First-principles data

Crystal & Symmetry & Case & Functional & Remark & Result & experiment \\
\hline
ordered Ba$_{0.5}$Sr$_{0.5}$HfO$_{3}$ & Fm$\bar{3}$m, #225 & - & HSEsol & - & calculated band gap 5.02 eV & - \\
WMoSe$_{3}$Te & - & two-dimensional crystal, in-plane uniaxial ε = +0.75%, ⊥ shortest lattice translation & DFT (PBE) & - & electron effective mass 0.48 m_e & - \\
IrNi$_{2}$Si$_{6}$ & I4/mmm & - & DFT (PBE) & - & density of states within about 0.2 eV of the Fermi level 0.179 states/eV per atom & - \\
rock-salt rubidium chloride & - & - & PET-OMat-S (machine-learned potential) & - & volume 37.6 Å³/atom & volume 35.60 Å³/atom (diffraction) \\
TiFeCoPt & P4mm & - & r2SCAN meta-GGA & doubtful & density of states within about 0.2 eV of the Fermi level 0.809 states/eV per atom; mean Fermi velocity 2.503 10⁵ m/s; spin polarisation near the Fermi level -68.63 %; largest spin moment on one atom 2.579 μB & - \\
MgCdZnS$_{3}$ & P3m1 & - & PET-OMAD-S (machine-learned potential) & - & elastic constant C44 17.66 GPa; Poisson's ratio (Hill average) 0.349; longitudinal speed of sound in a polycrystal 4.920 km/s; transverse speed of sound in a polycrystal 2.370 km/s; elastic Debye temperature 282.6 K & - \\
WMo$_{3}$S$_{4}$Se$_{4}$ & P3m1 & biaxial ε$_{∥}$ = +1.2%, (0001) plane & PBE+D3(BJ) & - & volume 18.9 Å³/atom & - \\
SiC & R-3m & - & r2SCAN meta-GGA & - & elastic constant C33 520.0 GPa; elastic constant C44 132.4 GPa; Poisson's ratio (Hill average) 0.164; longitudinal speed of sound in a polycrystal 12.03 km/s; transverse speed of sound in a polycrystal 7.628 km/s; elastic Debye temperature 1125 K & SiC (3C, F-43m): Debye temperature 1200 K (300 K); SiC (phase not stated): Poisson's ratio 0.16 (engineering ceramic), longitudinal speed of sound 12200 m/s (ceramic, ultrasonic pulse-echo), transverse speed of sound 7.6 km/s (macroscopically isotropic) \\
ordered Hf$_{0.6}$Zr$_{0.4}$N & R$\bar{3}$m & - & PET-OMat-S (machine-learned potential) & - & formation energy -1.81 eV/atom & - \\
YLuO3 & P-3m1 & -0.5% biaxial strain in the (0001) plane & DFT (PBEsol) & - & lattice constant a 3.566 Å; lattice constant c 11.48 Å; density 8.191 g/cm³; mean distance to the nearest neighbour 2.219 Å; shortest distance from Lu to its first shell of neighbours 2.136 Å; longest distance from Lu to its first shell of neighbours 2.486 Å & - \\
PdPb$_{2}$ & I4/mcm & biaxial ε$_{∥}$ = +1.5%, (001) plane & r2SCAN meta-GGA & - & volume 24.1 Å³/atom & unstrained PdPb2 (I4/mcm): volume 22.95 Å³/atom (diffraction) \\
Cu2NF & P-4m2 & -1.6% biaxial strain in the (001) plane & DFT (PBE) & - & strain normal to the (001) plane 1.165 % & - \\
YAl3O6 & R3 & - & DFT (PBEsol) & - & calculated band gap 4.99 eV & - \\
Zr$_{3}$CN$_{2}$ & C2/m & - & r2SCAN meta-GGA & - & density of states within about 0.4 eV of the Fermi level 0.263 states/eV per atom; energy relative to the C2/m order with 50% unlike pairs -3.388 meV/atom & - \\
tetragonal CsAuI$_{3}$ & I4/mmm & - & PBE0@PBE & - & calculated band gap 1.70 eV & band gap 1.06 eV (powder, optical absorption edge) \\
orthorhombic potassium niobate & - & biaxial ε$_{∥}$ = +2%, (100) plane & DFT (PBEsol) & - & longest distance from Nb to its first shell of neighbours 2.245 Å; strain normal to the (100) plane -1.007 % & - \\
Cr$_{4}$GaSiC$_{2}$ & P$\bar{6}$m2 & - & PET-OMat-S (machine-learned potential) & - & formation energy -0.19 eV/atom & - \\
ordered Sn$_{2.5}$Ge$_{0.5}$C$_{2}$ & Imm2 & - & DFT (PBEsol) & - & density of states within about 0.2 eV of the Fermi level 0.089 states/eV per atom & - \\
Al$_{7}$PAs$_{6}$ & Imm2 & +1% biaxial strain parallel to (001), zero out-of-plane strain & HSE06@PBE & doubtful: the k-mesh, or the interpolation on it, may be too coarse & calculated band gap 2.11 eV & - \\
gallium arsenide (GaAs) & Pa$\bar{3}$ & lattice fixed to that of InAs & PET-OMAD-S (machine-learned potential) & - & bulk modulus 22 GPa & unstrained GaAs (F-43m): bulk modulus 76 GPa (polycrystal, 298 K) \\
Mo3ReS5Se3 & P3m1 & - & PBE+D3(BJ) & - & formation energy -0.73 eV/atom & - \\
Hf2ZrSe6 & - & sheet & DFT (PBE) & - & ionization potential 5.38 eV & - \\
ordered Si$_{0.5}$Ge$_{0.5}$ & P$\bar{3}$m1 & - & Tersoff (force field) & - & lowest optical phonon at the zone centre (negative if imaginary) 86.00 cm⁻¹ & - \\
SeMoO$_{6}$ & Amm2 & - & rev-vdW-DF2 & - & formation energy -1.10 eV/atom & - \\